Simulation summary

## AgTlSe2 (space group P-31m, No. 162)
PBE0 results
calculated bandgap: 0.00 eV
observed: AgTlSe2 (phase not stated): band gap = 0.7 eV

## In2Zn3S6 (space group P3m1, No. 156)
HSE results
calculated bandgap: 0.79 eV
observed: optical gap = 2.74 eV (extrapolated as for an indirect gap, at room temperature, by diffuse reflectance, on a powder)

## InAlP2 (space group I-42d)
HSE results
calculated bandgap: 2.35 eV
observed: Al0.5In0.5P (alloy, F-43m): smallest direct gap = 2.61 eV (film, 6e+17 carriers per cm³, p-type cladding layer in laser structure, photoreflectance)

## wurtzite GaN
HSEsol results
calculated bandgap: 3.32 eV
observed: band gap = 3.5 eV (wurtzite, 300 K)

## rhombohedral B4C
BEEF-vdW results
calculated bandgap: 1.60 eV
observed: band gap = 2.09 eV (boron carbide, exact stoichiometry not stated; later revised value)

## BaNaP3O9 (space group P2_12_12_1, No. 19), r2SCAN-optimized structure
G0W0 from PBE results
calculated bandgap: 8.95 eV

## Cd12Ge17B8O58 (space group P-4), on the r2SCAN structure
LC-ωPBE results
calculated bandgap: 9.38 eV
observed: Cd12Ge17B8O58 (phase not stated): band gap = 4.27 eV (powder)

## GaYBa2Te5 (space group Cmc2_1, No. 36)
PBE+D3 results
calculated bandgap: 0.35 eV
observed: band gap = 1.08 eV (powder, diffuse reflectance)

## In2BP3O12 (space group P6_3/m, No. 176), r2SCAN-optimized structure
DD-r2SCANH with spin-orbit coupling results
calculated bandgap: 8.37 eV

## FeGa3 (space group P42/mnm)
r2SCANh results
calculated bandgap: 1.06 eV

## monoclinic ZnAs2, r2SCAN-optimized structure
G0W0 from r2SCAN results
calculated bandgap: 1.00 eV
observed: band gap = 1.05 eV (monoclinic, exciton optical spectroscopy)

## orthorhombic I (space group Cmce), on the r2SCAN+rVV10 structure
HLE17 results
calculated bandgap: 1.11 eV
observed: band gap = 1.3 eV

## paraelectric SbSI, after r2SCAN+rVV10 structural relaxation
DD-r2SCANH with spin-orbit coupling results
calculated bandgap: 2.18 eV
observed: band gap = 1.89 eV (paraelectric orthorhombic Pnma, single crystal, 300 K, optical absorption spectroscopy)

## EuLi2GeS4 (space group I-42m, No. 121)
B3LYP results
calculated bandgap: 2.46 eV
observed: band gap = 2.54 eV

## 2H-WSe2 (space group P6_3/mmc, No. 194)
r2SCAN0 results
calculated bandgap: 2.52 eV
observed: band gap = 1.2 eV (2H)

## Mn2BaAs2 (space group I4/mmm, No. 139), r2SCAN-optimized structure
LC-ωPBE results
calculated bandgap: 5.04 eV
observed: band gap = 0.86 eV (single crystal, infrared transmission)